We ran DFT-r2SCAN on Sc3TiCo4 (space group P4/mmm) and found that its atomic volume is 14.9 Å^3/atom.

We ran DFT-r2SCAN on hexagonal YCu2 (space group P6/mmm) and found that its atomic volume is 18.2 Å^3/atom. As measured, YCu2 (Imma) has a volume of 18.07 Å³/atom (diffraction).

We ran DFT-r2SCAN on tetragonal CaPd2GaGe (space group P4/nmm) and found that its atomic volume is 18.7 Å^3/atom.

We ran r²SCAN+rVV10 on tetragonal Cs3SbCl7 (space group P4/mbm) and found that its atomic volume is 33.8 Å^3/atom.

When monoclinic K2MnHfSe4 (space group P2/m) is calculated with r²SCAN+rVV10, the atomic volume is 25.4 Å^3/atom.

We ran r²SCAN+U+rVV10 on tetragonal Tl4CrBr6 (space group P4/mnc) and found that its atomic volume is 30.6 Å^3/atom.

When NaPbO(AsO4) (space group C2/c) is calculated with DFT-r2SCAN, the atomic volume is 13.7 Å^3/atom.

We ran r²SCAN+U on cubic EuCu3Fe4O12 (space group Im-3) and found that its atomic volume is 10.1 Å^3/atom. Experiment gives it a volume of 10.02 Å³/atom (100 K, diffraction).

We ran r²SCAN+rVV10 on monoclinic Rh2Te2BrCl (space group Cm) and found that its atomic volume is 24.2 Å^3/atom.

We ran DFT-r2SCAN on orthorhombic Ag2ZnGa2 (space group Cmc2_1) and found that its atomic volume is 17.0 Å^3/atom.

When monoclinic Mg13Rh (space group C2/m) is calculated with DFT-r2SCAN, the atomic volume is 21.2 Å^3/atom.

We ran r²SCAN+rVV10 on tetragonal FrTl2NbS4 (space group I-42m) and found that its atomic volume is 31.4 Å^3/atom.

When monoclinic Ca2Sb2O2Se3 (space group C2/m) is calculated with DFT-r2SCAN, the atomic volume is 22.1 Å^3/atom.

We ran r²SCAN+rVV10 on Rb2Pa2S5 (space group Cmce) and found that its atomic volume is 25.8 Å^3/atom.

We ran DFT-r2SCAN on PrGdCu2O2Se2 (space group P4mm) and found that its atomic volume is 17.3 Å^3/atom.

We ran r²SCAN+rVV10 on orthorhombic FrCe2CuSe4 (space group Cmcm) and found that its atomic volume is 29.7 Å^3/atom.

We ran DFT-r2SCAN on triclinic Er2Zn(SO4)2(TeO3)2 (space group P-1) and found that its atomic volume is 13.3 Å^3/atom.

We ran DFT-r2SCAN on tetragonal Ca2NiPt4Ge3 (space group P-4m2) and found that its atomic volume is 18.0 Å^3/atom.

When Pd14AgSb (space group P4/mmm) is calculated with DFT-r2SCAN, the atomic volume is 15.3 Å^3/atom.

We ran DFT-r2SCAN on trigonal PuAm2O6 (space group P-3m1) and found that its atomic volume is 13.0 Å^3/atom.

We ran DFT-r2SCAN on orthorhombic BaAg2Ga5 (space group Immm) and found that its atomic volume is 21.1 Å^3/atom.

We ran DFT-r2SCAN on orthorhombic Ra2AgF8 (space group Immm) and found that its atomic volume is 16.2 Å^3/atom.

When hexagonal Au10In3 (space group P6_3/m) is calculated with DFT-r2SCAN, the atomic volume is 18.3 Å^3/atom. When it is measured, the volume is 17.71 Å³/atom (diffraction).

When tetragonal Ba2AuGa7 (space group P-4m2) is calculated with DFT-r2SCAN, the atomic volume is 22.5 Å^3/atom.